DFT results

When orthorhombic Sc₆Ru₃Rh₂ in Immm is calculated with PET-OMat-S (machine-learned potential) (remark: without LO-TO splitting), the highest zone-center phonon frequency is 270 cm-1. When monoclinic C₆H₃Cl₂NO₂ in P2₁/m (pressurized to 4 GPa) is calculated with PET-OMat-S+D3(BJ) (machine-learned potential) (remark: without LO-TO splitting), the highest zone-center phonon frequency is 3202 cm-1. When orthorhombic YLuFe₂In₄ in Amm2 is calculated with MACE-MPA-0 (machine-learned potential) (remark: without LO-TO splitting), the highest zone-center phonon frequency is 180 cm-1. We ran DFT (PBEsol) on trigonal Hg₃Zn₃S₂Se₄ in P3m1 (remark: without LO-TO splitting) and found that its highest zone-center phonon frequency is 306 cm-1. We ran PET-OMat-S (machine-learned potential) on rhombohedral PbZn₆Te₇ in R3m (remark: without LO-TO splitting) and found that its highest zone-center phonon frequency is 178 cm-1. We ran hybrid DFT (HSE06) on monoclinic MnCr₂Co₃ in C2/m (remark: without LO-TO splitting) and found that its highest zone-center phonon frequency is 315 cm-1. As measured, unstrained Rb3NbO8 (I-42m) has a highest zone-centre phonon of 838 cm⁻¹ (powder, Raman). We ran DFT (PBEsol) on Rb3NbO8 in I-42m (on the lattice of K3NbO8) (remark: without LO-TO splitting) and found that its highest zone-center phonon frequency is 921 cm-1. When tetragonal LaAuGa₂Al₄ in P4/mmm is calculated with DFT (PBEsol) (remark: without LO-TO splitting), the highest zone-center phonon frequency is 342 cm-1. When hexagonal TiAgGa in P6₃/mmc is calculated with DFT (PBEsol) (remark: without LO-TO splitting), the highest zone-center phonon frequency is 236 cm-1. We ran rVV10 on orthorhombic V₃Mn₄Ga in Pmmm (remark: doubtful; without LO-TO splitting) and found that its highest zone-center phonon frequency is 334 cm-1. We ran MACE-MPA-0 (machine-learned potential) on ErSb2O4Cl in P4/mmm (remark: without LO-TO splitting) and found that its highest zone-center phonon frequency is 536 cm-1. When rhombohedral Mn₃PO₇ in R3m is calculated with SevenNet-0 (machine-learned potential) (remark: without LO-TO splitting), the highest zone-center phonon frequency is 927 cm-1. We ran optPBE-vdW on cubic ZrRuFeSi in F4̄3m (remark: without LO-TO splitting) and found that its highest zone-center phonon frequency is 260 cm-1. When tetragonal Sc₃CoAg₂ in P4/mmm is calculated with MACE-MPA-0 (machine-learned potential) (remark: without LO-TO splitting), the highest zone-center phonon frequency is 227 cm-1. We ran SevenNet-0 (machine-learned potential) on tetragonal NbTi₄N₅ in I4/mmm (remark: without LO-TO splitting) and found that its highest zone-center phonon frequency is 549 cm-1. When orthorhombic ZrPd₇Pt in Imm2 is calculated with PET-OMat-S (machine-learned potential) (remark: without LO-TO splitting), the highest zone-center phonon frequency is 192 cm-1.